Simulation summary

## Cs₂PbSnI₆ (Fm-3m, cubic)
HSEsol results
calculated lowest direct bandgap: 1.06 eV
ρ_calc: 4.69 g/cm3
experiment: Cs2PbSnI6 (alloy, Pnma): band gap = 1.35 eV (film, optical absorption onset)

## CdCN2 (R-3m)
HSE06 results
calculated lowest direct bandgap: 3.71 eV

## Cs4ICl3 (P4/mmm)
HSE06 results
calculated lowest direct bandgap: 4.91 eV

## KHSO₄·H₂O (P1, triclinic)
r²SCAN+rVV10 results
calculated lowest direct bandgap: 6.30 eV

## KAgC₂O₅ (P-1, triclinic)
r²SCANh results
calculated lowest direct bandgap: 4.00 eV
ρ_calc: 3.57 g/cm3
energy above the lowest-energy combination of other phases: 48 meV/atom

## PbSbO₂I (Cmmm, orthorhombic)
HSE06 results
calculated lowest direct bandgap: 2.71 eV
experiment: PbSbO2I (alloy, I4/mmm): band gap = 2.48 eV (UV/Vis diffuse reflectance)

## LiBO₂ (Aem2, orthorhombic)
HSE06 results
calculated lowest direct bandgap: 7.38 eV
experiment: LiBO2 (P21/c): optical gap = 7.56 eV (vacuum-UV transmission cutoff)

## BiBO₃ (R32, rhombohedral)
HSE06 results
calculated lowest direct bandgap: 4.96 eV

## Ag₂BrCl₃ (R-3m, rhombohedral)
HSE06 results
calculated lowest direct bandgap: 2.03 eV

## NbSeSCl₂ (P-1, triclinic)
HSE06 results
calculated lowest direct bandgap: 2.30 eV

## Li₂SiS₃ (Cmc2₁, orthorhombic)
r²SCAN results
calculated lowest direct bandgap: 3.68 eV

## C10S4Cl4 (P-1)
r²SCAN+D4 results
calculated lowest direct bandgap: 1.69 eV

## Sr₃CuRu₂O₉ (C2/c, monoclinic)
HSE06 results
calculated lowest direct bandgap: 2.35 eV
ρ_calc: 6.14 g/cm3

## Cs3Fe4S6 (C2/m)
r²SCAN results
calculated lowest direct bandgap: 1.01 eV

## RbTlAu2I4 (I422)
HSE06 results
calculated lowest direct bandgap: 3.57 eV

## Nb₂I₇Cl (Cc, monoclinic)
HSE06 results
calculated lowest direct bandgap: 1.29 eV

## Li3CrCl6 (C2/m)
r²SCAN+U results
calculated lowest direct bandgap: 2.70 eV

## SrCaF₄ (R-3m, rhombohedral)
HSE06 results
calculated lowest direct bandgap: 9.23 eV

## LiLaC₄ (C2, monoclinic)
HSE06 results
calculated lowest direct bandgap: 3.44 eV

## TlLaTe₂ (P6₃/mmc, hexagonal)
HSE06 results
calculated lowest direct bandgap: 2.47 eV

## β-Si3N4 (P63/m)
HSE06 results
calculated lowest direct bandgap: 6.00 eV
experiment: Si3N4 (Fd-3m): band gap = 5.05 eV

## CuNbI₆ (P1, triclinic)
HSE06 results
calculated lowest direct bandgap: 0.99 eV

## Cs₂SrSnTe₄ (I-42m, tetragonal)
HSE06 results
calculated lowest direct bandgap: 2.15 eV

## BaBeSiO₄ (P6₃, hexagonal)
HSE06 results
calculated lowest direct bandgap: 6.62 eV

## BaPbF₆ (R-3m, rhombohedral)
HSE06 results
calculated lowest direct bandgap: 5.34 eV

## Tl₂HfCl₆ (Fm-3m, cubic)
HSE06 results
calculated lowest direct bandgap: 5.25 eV

## NaZnN (Cmme, orthorhombic)
r²SCANh results
calculated lowest direct bandgap: 2.18 eV
ρ_calc: 3.79 g/cm3

## Cu2BeSiTe4 (I-42m)
r²SCANh results
calculated lowest direct bandgap: 1.11 eV
ρ_calc: 5.60 g/cm3

## NaFeO(SO₄) (C2/c, monoclinic)
r²SCAN results
calculated lowest direct bandgap: 1.14 eV

## KScTe₂ (R-3m, rhombohedral)
HSE06 results
calculated lowest direct bandgap: 2.24 eV
ρ_calc: 4.33 g/cm3

## Bi₂CuO₂Br₃ (P4/nmm, tetragonal)
HSE06 results
calculated lowest direct bandgap: 1.84 eV
calculated band gap in the presence of spin-orbit coupling: 1.45 eV

## CmBO₃ (Pnma, orthorhombic)
HSE06 results
calculated lowest direct bandgap: 5.84 eV